Calculated properties

| Compound | Space group | System | Functional | Result | expt. |
|---|---|---|---|---|---|
| hexagonal WC | P-6m2 | +3% biaxial strain in the (11-20) plane | GGA-PBEsol | volume 10.7 A^3/atom | unstrained WC (P-6m2): volume 10.38 Å³/atom (diffraction) |
| orthorhombic Ta6TiVCo4 intermetallic | Amm2 | - | PET-OMat-S (machine-learned potential) | bulk modulus B 204 GPa | - |